Calculated properties

DFT-PBE predicts that Sr2MnVO6 (space group No. 123) has a calculated band gap of 0.00 eV.
PBE+D3(BJ) gives SiO2 (space group P6222) a calculated band gap of 5.57 eV. In the lab, SiO2 (phase not stated) shows a band gap of 9.0 eV (indirect).
DFT-PBEsol predicts that wurtzite MgO (space group No. 186) has a calculated band gap of 3.36 eV. In the lab, MgO (NaCl type, Fm-3m) shows a band gap of 8.0 eV.
DFT-r2SCAN gives BiInS3 (space group No. 161) a calculated band gap of 1.60 eV. Measurements on BiInS3 (Pnma) find a band gap of 1.3 eV (film, 500 nm, optical absorption).
DFT-PBEsol gives WTiSi2 (space group No. 25) ((001) plane strained biaxially by +2%, remaining dimensions unchanged) a calculated band gap of 0.00 eV.
DFT-PBEsol predicts that Ga2NAs (space group No. 8) (-0.5% (001) biaxial strain) has a calculated band gap of 0.00 eV.
DFT-HSE06 predicts that a 2D sheet of PbI2 has a calculated band gap of 3.28 eV.
HSE06@PBE predicts that HfZrO4 (space group No. 7) has a calculated band gap of 5.94 eV.
DFT-HSE06 predicts that In4Ga4P5As3 (space group No. 8) (+1.6% [010] uniaxial strain) has a calculated band gap of 1.00 eV.
DFT-HSE06 predicts that CdMnSe2 (space group No. 156) has a calculated band gap of 1.50 eV.
HSE06@PBE predicts that SnSi2O6 (space group C222) has a calculated band gap of 4.99 eV.
DFT (LDA) gives TiVRe (space group No. 74) a calculated band gap of 0.00 eV.